Simulation summary

rosiaite-type lead metaantimonate / PBEsol / lowest optical phonon frequency at Γ (imaginary shown as negative): 75.09 1/cm / mean electronic dielectric constant ε_∞: 4.559 / polarization-averaged long-wavelength refractive index: 2.135; vs measured: refractive index = 1.92 (at 589 nm, along c, immersion in Cargille liquids)
ordered Ta0.5Nb0.5P (space group No. 44) / PET-MAD-S 1.6+D3(BJ) (machine-learned potential) / lowest optical phonon frequency at Γ (imaginary shown as negative): 151.0 1/cm
ordered InSb0.25As0.75 (space group No. 215), biaxial ε_∥ = +1%, (001) plane / PBEsol / lowest optical phonon frequency at Γ (imaginary shown as negative): 45.07 1/cm
ordered ZnS0.5Se0.5 (space group No. 156), biaxial ε_∥ = +2%, (0001) plane / PBEsol / lowest optical phonon frequency at Γ (imaginary shown as negative): 63.80 1/cm / mean electronic dielectric constant ε_∞: 6.643
ordered In0.5Ga0.5Te, 2D sheet / PET-OMat-S (machine-learned potential) / lowest optical phonon frequency at Γ (imaginary shown as negative): 37.25 1/cm
MoTe2, sheet / AM05 / lowest optical phonon frequency at Γ (imaginary shown as negative): 118.1 1/cm
Pb2ZrSiO6 (space group No. 38) / MACE-MPA-0 (machine-learned potential) / lowest optical phonon frequency at Γ (imaginary shown as negative): 43.07 1/cm
tetragonal caesium superoxide, biaxial ε_∥ = +2%, (001) plane / r²SCAN / lowest optical phonon frequency at Γ (imaginary shown as negative): 115.1 1/cm
MnPbSTe (space group No. 160) / MACE-MPA-0 (machine-learned potential) (remark: not the ground state; doubtful: it relaxed to a cell whose proportions differ from the given one's by over 8%) / lowest optical phonon frequency at Γ (imaginary shown as negative): 26.45 1/cm
AuAlCl2Br2 (space group No. 8) / PET-OMAD-S+D3(BJ) (machine-learned potential) / lowest optical phonon frequency at Γ (imaginary shown as negative): -50.10 1/cm
Al5InN6 (space group P31m), -3% biaxial strain in the (0001) plane / PBE / lowest optical phonon frequency at Γ (imaginary shown as negative): 164.1 1/cm
Y6AlN7 (space group No. 12) / PBE / lowest optical phonon frequency at Γ (imaginary shown as negative): -289.1 1/cm
ordered Ge0.5Si0.5O2 (space group No. 3) / PBEsol / lowest optical phonon frequency at Γ (imaginary shown as negative): 62.13 1/cm / mean electronic dielectric constant ε_∞: 2.816 / polarization-averaged long-wavelength refractive index: 1.678
In7GaTe4Se4 (space group No. 6) / MACE-MPA-0+D3(BJ) (machine-learned potential) / lowest optical phonon frequency at Γ (imaginary shown as negative): 15.21 1/cm
Pd3Co5Si8 (space group No. 8) / MACE-MPA-0 (machine-learned potential) / lowest optical phonon frequency at Γ (imaginary shown as negative): 58.48 1/cm
CsInCl2 (space group No. 63) / PET-OMat-S (machine-learned potential) / lowest optical phonon frequency at Γ (imaginary shown as negative): -46.11 1/cm